How well do first-principles methods describe Be12W (I4/mmm)?

Lattice constant c. Calculations give 4.194 Å with r2SCAN. In the lab it is 4.216 Å (ThMn12 type) and 4.232 Å.

Lattice constant a. Calculations give 7.195 Å with r2SCAN. In the lab it is 7.22 Å (ThMn12 type, X-ray diffraction).